Computed values

crystal  symmetry  system  method  remark  result  measured
TlSnAgS3  Cmcm  -0.8% equibiaxial strain in (001)  HSE06  -  computed Eg (direct) 1.084 eV; median energy of optical transitions 4.147 eV  -
AlScAg2STe3  P1  -  HSE06  -  computed Eg (direct) 2.478 eV; orientationally averaged effective hole mass (harmonic average) 0.703 m_e  -
Hg4BeTe5  I-4  +1.6% equibiaxial strain in (001)  HSE06  -  computed Eg (direct) 0.537 eV  -
Pb4CdTe5  C2/m  at 6 GPa  HSE06  -  computed Eg (direct) 1.164 eV  -
In2Ba3As2P2  Cm  +0.75% equibiaxial strain in (001)  GW (G0W0@r2SCAN)  -  computed Eg (direct) 1.020 eV  -
MgCa3B16  Pm  -  r2SCAN  doubtful: the gap is so narrow that the bands may be crossed or inverted  computed Eg (direct) 0.890 eV  -
InBiSe3  R3m  -  rVV10  -  computed Eg (direct) 0.744 eV  -
Pb2CdS3  I4/mmm  +1.5% biaxial strain in the (110) plane  HSE06  -  computed Eg (direct) 1.609 eV; energy relative to the unstrained structure 3.451 meV/atom; mean biaxial stress (tension positive) 1.386 GPa  -
ZrPbO3  R-3  -  r2SCAN  -  computed Eg (direct) 4.043 eV  -
C5H5N3O  P-1  under an applied pressure of 8 GPa  revPBE0  -  computed Eg (direct) 4.197 eV  -
ZnNiCl6  R-3  -  SCAN+rVV10  -  computed Eg (direct) 0.702 eV  -
PbAuSeF  P4/nmm  -  vdW-DF3-opt1  -  computed Eg (direct) 0.850 eV  -
CuSc5Se6S2  R3m  -1% equibiaxial strain in (0001)  r2SCAN  -  computed Eg (direct) 1.154 eV  -
ordered In0.75Al0.25Sb0.25P0.5As0.25  Ima2  +2% (001) biaxial strain, out-of-plane dimension fixed  HSE06  -  computed Eg (direct) 0.618 eV; energy relative to the unstrained structure 9.056 meV/atom; mean biaxial stress (tension positive) 2.605 GPa  -
α-PbO2-type SnO2  Pbcn  +2.4% uniaxial strain along [001]  r2SCAN  -  computed Eg (direct) 1.922 eV  SnO2 (Pbcn): band gap 3.74 eV (film, optical transmission)
LiNbO3-type TiMgO3  -  +2% equibiaxial strain in (0001)  HSE06  -  computed Eg (direct) 5.300 eV; orientationally averaged effective hole mass (harmonic average) 2.248 m_e; energy relative to the unstrained structure 9.948 meV/atom; mean biaxial stress (tension positive) 7.682 GPa  unstrained TiMgO3 (geikielite, R-3): band gap 3.7 eV
GaBN2  P3m1  -2% equibiaxial strain in (0001)  LDA  -  computed Eg (direct) 3.163 eV  -
ordered Mg0.25Cd0.25Hg0.5Se  P3m1  -3% equibiaxial strain in (0001)  r2SCAN  doubtful: the gap is so narrow that the bands may be crossed or inverted  computed Eg (direct) 0.041 eV  -
zinc blende CdS  -  -  PBEsol  -  computed Eg (direct) 1.012 eV  band gap 2.5 eV (cubic, direct)
C12H10Cl2ZnN2O4  P-1  +3% [100] uniaxial strain, lateral dimensions fixed  r2SCAN  -  computed Eg (direct) 2.979 eV  -
In2Ba3O6  I4/mmm  -  HSE06  -  computed Eg (direct) 2.817 eV  -
TiPb2O4  I4/mmm  -  HSE06  -  computed Eg (direct) 2.694 eV  -
Ag4Ge2S4TeSe  Cm  +2% biaxial strain in the (001) plane  evGW0@r2SCAN  -  computed Eg (direct) 1.385 eV  -
AlWO4  C2/m  +3% equibiaxial strain in (100)  GLLB-SC  -  computed Eg (direct) 1.949 eV  -